Q: What does PBEsol give for RbLiF2 (C2/c)?
A: The cell length a is 5.787 Å, the length of lattice vector b is 11.11 Å, the unit cell dimension c is 7.782 Å, the crystal density is 3.484 g/cm3, the average nearest-neighbor distance is 2.073 Å and the ∠(a, c) of the conventional cell is 96.37 degrees.
In experiments on RbLiF2 (C2/c), a = 5.83, b = 11.16, c = 7.86 Å (diffraction, on the paper's own axes).

Q: What does PET-OMAD-S (machine-learned potential) give for C4Hf3Ti (Pmmm)?
A: The Voigt–Reuss–Hill shear modulus is 162.3 GPa, the Young's modulus E in the Hill approximation is 395.4 GPa, the Poisson's ratio νH in the Hill approximation is 0.218, the isotropic aggregate VP is 6.345 km s⁻¹, the vt (polycrystal) is 3.809 km s⁻¹ and the elastic-constant Debye temperature TD is 552.3 K.

Q: What does PBE give for HfZrNbN3 (P-3m1) (-1% uniaxial strain along [11-20])?
A: The cell volume per atom is 11.5 Å3/atom.

Task: estimate the PBEsol result for Mo3Pd (Pm-3m) (remark: without LO-TO splitting).
Answer: top zone-centre optical mode 241 cm⁻¹

Q: What does r2SCAN give for C3Ta2Zr (P-3m1) (remark: doubtful: it includes the strain energy of another functional's geometry)?
A: The ΔHf is -0.87 eV atom⁻¹.

Task: estimate the RPBE result for ScTaNb2Mn2 (Imm2) (-1% biaxial strain in the (001) plane).
Answer: average DOS within approximately ±0.2 eV of the Fermi level 0.703 states/eV per atom

Q: What does PBEsol give for Ge5Si4Sn (Cm) (+1.6% uniaxial strain along [001])?
A: The longest Ge–neighbour distance in the first coordination sphere is 2.647 Å and the average strain perpendicular to the loading direction is -0.266 %.

Q: What does PBEsol give for Au2CuSn3 (Cm)?
A: The ΔHf is -0.16 eV atom⁻¹.

Task: estimate the PBEsol result for nitratine (NaNO3) (R-3c) (+0.5% uniaxial strain along [11-20]).
Answer: electron effective mass m* 2.43 mₑ

Task: estimate the PBEsol result for AsCa6Cl6P (P4/mmm).
Answer: hole conductivity effective mass (directional harmonic mean) 0.400 mₑ

Q: What does r²SCAN+D3(BJ) give for HfO8Ti3 (Cm) (remark: doubtful: it includes the strain energy of another functional's geometry)?
A: The ΔHf is -3.44 eV atom⁻¹.

Task: estimate the HSE06@PBE result for magnesium fluoride (MgF2) (P-3m1).
Answer: computed minimum direct band gap 9.009 eV
Experiment gives MgF2 (P42/mnm) a band gap of 12.0 eV.